First-principles data

BaVS3 [Pm-3m], at 2 GPa | GGA-PBEsol | volume: 20 Å³ per atom [expt.: BaVS3 (P63/mmc) at ambient pressure: volume 21.97 Å³/atom (diffraction)]
Ni<sub>3</sub>Pt<sub>4</sub>Cu [I4/mmm] | BEEF-vdW | volume: 14 Å³ per atom